DFT results

rock-salt CoO (Fm-3m) / DFT-r2SCAN / average volume per atom: 9.5 Å^3/atom [experiment: volume 9.65 Å³/atom (diffraction)]